Computed values

Calculations on TlSe-type TlInTe2 with PBE0 yield a Debye temp. of 137 K. Measurements on TlInTe2 (I4/mcm) find a Debye temperature of 148 K (TlSe type). With PBE0, we obtain for Be (P63/mmc) a C33 of 407 GPa, a C44 of 182 GPa and a C66 of 142 GPa. Experimentally, it has a C33 of 356.7 GPa (single crystal, 300 K), a C44 of 163 GPa (hcp, 298 K) and a C66 of 132.8 GPa (hcp, 300 K). With r2SCAN+D3, we obtain for HoPO4 (I41/amd) a C33 of 397 GPa, a C44 of 82.8 GPa and a C66 of 19.2 GPa. Calculations on hcp Gd (P63/mmc) with LDA yield a lattice parameter along the a axis of 3.478 Å and a c of 5.517 Å. In experiments on Gd (P63/mmc), a = 3.634, c = 5.781 Å (α, hP2, 298 K). Calculations on LiCu3TiS4 (P-43m) with r2SCAN+D3 yield a lattice parameter along the a axis of 5.427 Å. When it is measured, a = 5.506 Å (single crystal, 293 K, single-crystal X-ray diffraction). Calculations on CeNi2Al3 (P6/mmm) with B3LYP yield a lattice parameter along the a axis of 5.407 Å and a c of 4.034 Å. As measured, CeNi2Al3 (P6/mmm) has a = 5.28, c = 4.04 Å (CaCu5 type superstructure). Calculations on NdIr2 (Fd-3m) with HSE06 yield a volume per atom of 18.4 Å^3/atom. As measured, it has a volume of 18.33 Å³/atom (diffraction). Calculations on Pd(IO3)2 (Pbca) with LAK yield a volume per atom of 15.7 Å^3/atom. Experiment gives Pd(IO3)2 (Pbca) a volume of 14.76 Å³/atom (293 K, diffraction). With r2SCAN, we obtain for CuHg(SeO3)2 (P21/c) a cohesive energy E_coh of 3.38 eV atom⁻¹. With rVV10, we obtain for scheelite ZrGeO4 a B_0 of 203 GPa. When it is measured, the bulk modulus is 238 GPa (high-pressure angle-dispersive powder X-ray diffraction). Calculations on SiI4 (Pa-3) with rVV10 yield a formation energy from the elements of -0.29 eV atom⁻¹. As measured, it has a formation enthalpy of -189.5 kJ/mol (298 K). Calculations on fluorite-type LaH2 with PET-OMat (a learned potential that was trained on PBE), at its own relaxed structure and not DFT's yield a volume per atom of 15.1 Å^3/atom. Experimentally, LaH2 (Fm-3m) has a volume of 15.00 Å³/atom (diffraction).